{"compound": "Mo3Pt3Co2", "space_group": "Pmm2", "method": "MACE-MPA-0 (machine-learned potential)", "average volume per atom [Å^3/atom]": 14.4}
{"compound": "B2 PdAl", "space_group": "Pm-3m", "method": "MS2", "average volume per atom [Å^3/atom]": 14.2}
{"compound": "Ta4RuCo7", "space_group": "P2/m", "system": "+2.4% biaxial strain in the (001) plane", "method": "SevenNet-0 (machine-learned potential)", "average volume per atom [Å^3/atom]": 13.2}
{"compound": "rock salt TaC", "method": "PET-OMAD-S (machine-learned potential)", "average volume per atom [Å^3/atom]": 10.9, "experiment": "volume 11.04 Å³/atom (diffraction)"}